rocksalt sodium chloride (Fm-3m, No. 225), at 4 gigapascals / PET-MAD-S 1.6 (machine-learned potential) / V/N: 20 A^3/atom; vs experimental value: NaCl (Fm-3m) at ambient pressure: volume = 22.19 Å³/atom (diffraction)
YKS2 (R-3m, No. 166) / PET-OMAD-S (machine-learned potential) / V/N: 25 A^3/atom; vs experimental value: volume = 25.54 Å³/atom (293 K, diffraction)
Cu2ScY (Fm-3m, No. 225) / DFT-PBE / V/N: 19 A^3/atom
beta-nickel monoaluminide / DFT-PBE / V/N: 12 A^3/atom; vs experimental value: volume = 11.96 Å³/atom (diffraction)